MACE-MPA-0 (machine-learned potential) predicts that TaNb2C3 (Immm) has a ΔHf of -0.58 eV atom⁻¹.
SevenNet-0 (machine-learned potential) predicts that Na2CoGaO4 (P-3m1, trigonal) has a bulk modulus of 87 GPa.
GFN1-xTB (tight binding) gives Ag3Cl2Br (Immm, orthorhombic) a transverse wave speed cT in a polycrystalline solid of 1.139 km/s and a Debye temperature from elastic wave velocities of 135.9 K.
EAM (force field) gives Co2PdNi2 (R-3m) (+1% biaxial strain in the (0001) plane) an average volume per atom of 12.1 Å3/atom.
PET-OMat-S (machine-learned potential) gives CaSnPbCl6 (P312, trigonal) (remark: without LO-TO splitting) an ω_max(Γ) of 226 1/cm.
LAK gives rock-salt PbTe a ΔHf of -0.50 eV atom⁻¹. In experiments on it, the formation enthalpy is -70.7 kJ/mol (298 K).
r2SCAN0 predicts that CuTaS3 (Pnma, orthorhombic) (remark: doubtful: the step to a band edge, which was taken from another method's bands, may not hold here) has a calculated band gap of 1.99 eV. Experimentally, it has a band gap of 1.24 eV (photoluminescence).
r2SCAN gives RuN (P-62m, hexagonal) a density of electronic states g(E) within roughly 0.2 eV on either side of the Fermi level of 0.900 states/eV per atom.
PBE predicts that TaNb2Ru3 (P4/mmm, tetragonal) (-3.6% biaxial strain in the (100) plane, other dimensions held) has a mean nearest-neighbour distance of 2.669 Å, a shortest Ta–neighbor distance in the first coordination shell of 2.651 Å and a longest Ta bond length in the first coordination shell of 2.651 Å.
LDA predicts that MnFe2 (P-3m1, trigonal) (-4.5% biaxial strain in the (0001) plane) has a density of electronic states g(E) within roughly 0.2 eV on either side of the Fermi level of 1.503 states/eV per atom, an average Fermi velocity of 3.211 10⁵ m/s, an elastic strain energy of 107.8 meV/atom and a half-trace of the in-plane stress tensor (compression negative) of -42.86 GPa.
PBEsol gives PtPd3GeSi3 (Pm) a ΔHf of -0.62 eV atom⁻¹.
PBE predicts that GaAl2N2P (P2_1, monoclinic) has an average electron effective mass of 0.23 m0.
PBE gives Al2AsSb (R3m) (+0.75% biaxial strain in the (0001) plane) a perpendicular strain ε⊥ along the (0001) normal of -0.361 %.
PBE gives Cr2Si (P-3m1, trigonal) (remark: doubtful) a ΔHf of -0.15 eV atom⁻¹.
GFN1-xTB (tight binding) gives Ge5C3 (P3m1, trigonal) a c44 of 2.46 GPa.
HSEsol predicts that Na4LiF5 (I4/mmm, tetragonal) (+2% biaxial strain in the (001) plane) has a calculated band gap of 7.93 eV.
r2SCAN predicts that glaserite-type K3NaCr2O8 (remark: doubtful) has a hole eff. mass (directional harmonic avg.) of 3.293 m0.
PBE0@PBE gives Ga2Al4As3Sb3 (Cm, monoclinic) (+4.5% shear strain between [100] and [010]) a calculated band gap of 1.53 eV.
rVV10 gives WSeTe (Cm) (-1.6% biaxial strain in the (001) plane) an average electron effective mass of 0.51 m0.
SCAN predicts that BaTaO3 (Pm-3m) has a bulk modulus of 196 GPa.
PET-OMAD-S (machine-learned potential) predicts that WMoAl10 (P312, trigonal) (remark: without LO-TO splitting) has an ω_max(Γ) of 392 1/cm.
PBEsol gives SnSi3 (R3m, rhombohedral) (+1.5% biaxial strain in the (0001) plane) a perpendicular strain ε⊥ along the (0001) normal of -0.675 %.
PBE+D3(BJ) gives YOI (P4/nmm, tetragonal) a static dielectric constant of 13.0.
MACE-MPA-0 (machine-learned potential) gives Mg3ZnSn2O8 (R-3m, rhombohedral) a G_Hill of 63.72 GPa, a polycrystalline Young's modulus (Hill) of 167.4 GPa, a c11 of 247.5 GPa, a c12 of 103.2 GPa, a c13 of 93.78 GPa and a c33 of 269.9 GPa.
PBEsol gives CdIn2S4 (I-4, tetragonal) a G_Hill of 16.09 GPa, a polycrystalline Young's modulus (Hill) of 40.97 GPa, a c11 of 40.54 GPa, a c12 of 23.63 GPa and a c13 of 24.71 GPa.
PBE gives Ni3Sb (Pmmn, orthorhombic) (remark: doubtful: it includes the strain energy of another functional's geometry) a ΔHf of -0.10 eV atom⁻¹. Measurements on Ni3Sb (Pmmn) find a formation enthalpy of -75.3 kJ/mol (δ).
PBEsol gives α-NiS (P63/mmc) (+1.2% biaxial strain in the (0001) plane) (remark: without LO-TO splitting) an ω_max(Γ) of 287 1/cm. In experiments on unstrained NiS (R3m), the highest zone-centre phonon is 370 cm⁻¹ (Raman).
r2SCAN predicts that Ba2SnTiO6 (Amm2) (remark: doubtful) has a hole eff. mass (directional harmonic avg.) of 1.170 m0.
PBE0@PBE gives vacancy-ordered double perovskite K2SnCl6 (Fm-3m, cubic) a calculated minimum direct band gap of 4.539 eV.
PET-OMAD-S (machine-learned potential) predicts that V2O5 (Pbam, orthorhombic) has an average volume per atom of 14.0 Å3/atom. Measurements on V2O5 (Pmmn) find a volume of 12.80 Å³/atom (292 K, diffraction).
PBEsol predicts that LaScO3 (P3m1, trigonal) has an average volume per atom of 13.6 Å3/atom. In experiments on LaScO3 (Pnma), the volume is 13.31 Å³/atom (diffraction).
PBE+D3(BJ) gives ZrSnSe4 (C2/m, monoclinic) (+1% uniaxial strain along [001]) a calculated band gap of 0.00 eV.